HSE06 gives LaAgCdSb₂ (P3m1, trigonal) (at a pressure of 3 GPa) a lowest optical phonon frequency at Γ (imaginary shown as negative) of 49.22 cm⁻¹.
N12 gives AlB2-type VB2 (P6/mmm) (+3% uniaxial strain along [0001], other dimensions held) a lowest optical phonon frequency at Γ (imaginary shown as negative) of 473.9 cm⁻¹.
SOGGA gives CaGe (Cmcm, orthorhombic) a volume per atom of 23.9 A^3/atom.
r2SCAN gives ZB GaAs (shear strain of +4.5% between the [001] and [110] directions) (remark: without LO-TO splitting) a maximum zone-center phonon frequency (no LO-TO splitting) of 272 cm⁻¹. Experiment gives unstrained GaAs (F-43m) a highest zone-centre phonon of 269 cm⁻¹ (far-infrared ellipsometry).